We ran MACE-MPA-0 (machine-learned potential) on Pd2Ni5 (Immm) and found that its bulk elastic modulus is 190 GPa.
When wurtzite HgTe (P63mc) is calculated with PBE0 (remark: doubtful: the k-mesh, or the interpolation on it, may be too coarse), the calculated E_g^dir is 0.615 eV. Experimentally, HgTe (zincblende, F-43m) has a band gap of 0.0 eV (298 K, zero-gap, direct).
We ran PBEsol on Sr3GeSe (P3m1) and found that its E_form is -0.99 eV/atom.
We ran PBE on In2Ga3P5 (R3m) (-2.25% isotropic strain within the (0001) plane) and found that its hole effective mass (harmonic mean over directions) is 0.211 m_e.
When Rb2MnO2 (Pbcn) is calculated with PBE+U, the V/N is 20.7 Å³/atom.
We ran LDA on hcp gold (P63/mmc) (remark: doubtful) and found that its electronic density of states near the Fermi level (within about 0.2 eV) is 0.318 states/eV per atom.
We ran PBE+D3(BJ) on TaMoSe3Te (P3m1) and found that its E_form is -0.58 eV/atom.
When ErTiC4 (Pmmm) is calculated with PBEsol, the electronic density of states near the Fermi level (within about 0.2 eV) is 0.895 states/eV per atom, the electron spin polarization in an energy window around E_F is -69.83 % and the max. atomic spin moment m_s is 2.353 μB.
When SnGe2Si3N8 (C2) (+1% isotropic strain within the (001) plane) is calculated with PBEsol, the longest Sn bond length in the first coordination shell is 1.993 Å and the strain component in the direction normal to (001) is -0.639 %.
When RbNiAsO4 (R-3) is calculated with PBE+U, the V/N is 16.0 Å³/atom.
We ran MACE-MPA-0 (machine-learned potential) on HfZrN2 (P4/mmm) and found that its V/N is 11.9 Å³/atom.
We ran PBE0@PBE on GaSbO4 (gallium antimonate) (P3121) and found that its calculated band gap E_g is 4.62 eV.
We ran GLLB-SC on SiO2 (silica) (I4/mmm) and found that its calculated E_g^dir is 10.20 eV. In experiments on SiO2 (P42/mnm), the optical gap is 8.75 eV (single crystal, 290 K, optical absorption threshold).
When Pt3PdGeSi3 (Pm) (+1% (010) biaxial strain, out-of-plane dimension fixed) is calculated with r2SCAN, the nearest-neighbor distance averaged over all atoms is 2.438 Å, the minimum first-shell coordination distance d_min of Pd is 2.471 Å and the longest Pd bond length in the first coordination shell is 3.032 Å.
We ran r2SCAN+D3(BJ) on Hf2ZrS2Se4 (Cm) and found that its V/N is 24.3 Å³/atom.
When PbCaZr2O6 (Cmmm) is calculated with PBEsol, the E_form is -2.96 eV/atom.